Simulation summary

crystal, space group, system, theory, computed band-gap energy [eV], experiment
tetragonal PbTiO3, -, "under biaxial strain of +2.4% in the (001) plane, other dimensions fixed", HSEsol, 2.93, -
orthorhombic BaPbZr2O6, Pmm2, "under biaxial strain of +3% in the (001) plane, other dimensions fixed", PW91, 2.98, -
hexagonal LaBr3, -, -, GW (G0W0 from PBE), 5.97, band gap 5.9 eV
monoclinic GaAl3N4, Cm, -, DFT-PBE, 3.58, "Al0.75Ga0.25N (alloy, wurtzite, P63mc): band gap 5.25 eV (film, 300 K, deep-UV photoluminescence)"
BaAl2HfO6, Imm2, -, HSE06@PBE, 5.71, -
rhombohedral InGaBi2, R3m, -, DFT-HSE06, 0.00, -
monoclinic LaSb3O8, Cm, -, HSE06@PBE, 2.59, -
MgLaInO4, I4mm, on the lattice of MgLaYO4, TPSS, 1.54, -
monoclinic Mg5Cd2O7, C2/m, -, DFT-r2SCAN, 2.27, -
trigonal VMo7N8, P3m1, -, optB88-vdW, 0.00, -
cubic Sr2PbSnO6, Fm-3m, at the lattice parameters of Sr2TiSnO6, DFT-HSE06, 2.63, -
orthorhombic Hf3Ge3N8, Imm2, -, r2SCAN+D3(BJ)-ATM, 1.26, -